| Compound | Symmetry | Case | Method | Result | lab value |
|---|---|---|---|---|---|
| ordered GeS$_{0.5}$Se$_{0.5}$ | - | sheet | HSE06@PBE | calculated smallest direct gap 1.599 eV | - |
| ordered GaSe$_{0.875}$S$_{0.125}$ | Cm | - | PBE+D3 | calculated smallest direct gap 0.830 eV | - |
| Na4AgF3Br2 | Immm | - | DFT (PBE) | calculated smallest direct gap 1.649 eV | - |
| BaHf2O6Sr | Amm2, #38 | - | HSE06 hybrid DFT | calculated smallest direct gap 4.630 eV | - |
| SnS | Pnma | -2.4% biaxial strain in the (010) plane | DFT (PBEsol) | calculated smallest direct gap 0.575 eV | unstrained SnS (orthorhombic, Pnma): smallest direct gap 1.3 eV |
| zinc-blende Si$_{0.5}$Ge$_{0.5}$ | F$\bar{4}$3m | - | DFT-LDA | calculated smallest direct gap 1.083 eV | - |
| orthorhombic perovskite KNbO$_{3}$ | - | - | HSE06@PBE | calculated smallest direct gap 4.635 eV | - |
| Mg$_{3}$Cd$_{3}$S$_{4}$Se$_{2}$ | Cm | - | RPBE | calculated smallest direct gap 0.774 eV | - |
| Zn3SSe2 | Cmc21 | -1.5% biaxial strain in the (100) plane | DFT (PBE) | calculated smallest direct gap 1.667 eV | - |
| rutile GeO2 | P42/mnm | -1% uniaxial strain along [001] | GW (G₀W₀@PBE) | calculated smallest direct gap 3.455 eV | unstrained GeO2 (rutile, P42/mnm): band gap 4.68 eV (10 K, optical absorption) |
| BN | P$\bar{6}$m2 | - | PBE0@PBE | calculated smallest direct gap 6.559 eV | BN (hexagonal layered, P63/mmc): smallest direct gap 6.36 eV (film, 300 K, photocurrent excitation spectroscopy) |
| BaSrTi2O6 | Pm | +3% uniaxial strain along [100], other dimensions held | HSE06 hybrid DFT | calculated smallest direct gap 4.185 eV | BaSrTi2O6 (alloy, Pm-3m): smallest direct gap 3.96 eV (film, optical transmittance) |
| AlHfN$_{2}$F | P$\bar{6}$m2 | - | DFT-LDA | calculated smallest direct gap 1.789 eV | - |
| W$_{2}$Mo$_{2}$S$_{7}$Se | P3m1 | at 1 GPa | rev-vdW-DF2 | calculated smallest direct gap 1.204 eV | - |
| Ga$_{2}$AlP$_{3}$ | C222 | +3% biaxial strain in the (010) plane | PBE0@PBE | calculated smallest direct gap 2.681 eV | - |
| BaFe$_{2}$TiO$_{6}$ | R3 | - | HSE06 hybrid DFT | calculated smallest direct gap 3.060 eV; max. atomic spin moment m$_{s}$ 4.108 μ_B | - |